Simulation summary

formula  space group  case  functional  remark  highest zone-center phonon [cm⁻¹]  experiment
ZrTiGe2Sb2  P4mm  -  PET-MAD-S 1.6 (machine-learned potential)  without LO-TO splitting  247  -
barium magnesium rhodium nitride BaMgRh2N2  No. 123  -  HSE12s  without LO-TO splitting  872  -
gold copper aluminum oxide AuCuAl2O4  No. 187  -  PET-MAD-S 1.6 (machine-learned potential)  without LO-TO splitting  777  -
tungsten arsenide WAs2  No. 12  biaxial ε_∥ = -1%, (001) plane  CHGNet 0.3.0 (machine-learned potential)  without LO-TO splitting  233  -
Y-Au-Ga compound Y3Au2Ga  No. 123  ε = +1.5% along [100], all other strain components zero  HSE06 hybrid DFT  without LO-TO splitting  169  -
WVS2Se2  No. 187  -  HSE06+D3(BJ)  without LO-TO splitting  456  -
Fe-Ga compound FeGa  No. 191  -  HISS  doubtful; without LO-TO splitting  314  -
Sn2GeSi  P3m1  -  DFT-LDA  without LO-TO splitting  435  -
lanthanum silver cadmium antimonide LaAgCdSb2  No. 156  sheared by +1.5% between the [11-20] and [1-100] axes  SevenNet-0 (machine-learned potential)  without LO-TO splitting  135  -
RbTaF6  Fm-3m  -  SevenNet-l3i5 (machine-learned potential)  without LO-TO splitting  680  -
zirconium silicide Zr2Si  No. 140  under biaxial strain of +1.6% in the (001) plane, other dimensions fixed  HSE06 hybrid DFT  without LO-TO splitting  323  -
ordered Sn0.8Ge0.2Te  No. 166  -  r2SCAN meta-GGA  without LO-TO splitting  142  -
Ba2GeO4  I4/mmm  +2% uniaxial strain along [001]  r2SCAN meta-GGA  without LO-TO splitting  513  -
LiSi2P3  Imm2  -  GGA-PBEsol  without LO-TO splitting  519  -
zincblende CdO  -  pressurized to 3 GPa  r2SCAN meta-GGA  without LO-TO splitting  361  CdO (rocksalt, Fm-3m) at ambient pressure: highest zone-centre phonon = 262 cm⁻¹ (infrared measurements)
InB3Sb2As2  No. 38  biaxial ε_∥ = -1.5%, (001) plane  HSE06 hybrid DFT  without LO-TO splitting  641  -
Cd3Sn2SeTe4  No. 107  in the unit cell of Pb3Sn2SeTe4  r2SCAN meta-GGA  doubtful: a control may not isolate what it is meant to, or may not be quite as described; without LO-TO splitting  188  -
ZnAl2Se4  I-42m  +2% biaxial strain in the (110) plane, other dimensions held  r2SCAN meta-GGA  without LO-TO splitting  399  -
Ga2Al2N3As  No. 35  -  HSE06 hybrid DFT  without LO-TO splitting  589  -
In4GeSb2Se  No. 121  -  GGA-PBEsol  without LO-TO splitting  217  -
CaAl2Te2Se2  No. 30  -  r2SCAN meta-GGA  without LO-TO splitting  412  -
Au-Ag-Zn compound Au2AgZn  No. 123  pressurized to 6 GPa  HSE06 hybrid DFT  without LO-TO splitting  184  -
HgZn5S4Te2  No. 146  sheared by +4.5% between the [11-20] and [0001] axes  Stillinger-Weber (force field)  without LO-TO splitting  433  -
wurtzite BeTe  P63mc  +0.75% biaxial strain in the (11-20) plane  GGA-PBEsol  without LO-TO splitting  502  BeTe (F-43m): highest zone-centre phonon = 461 cm⁻¹ (film, Raman scattering)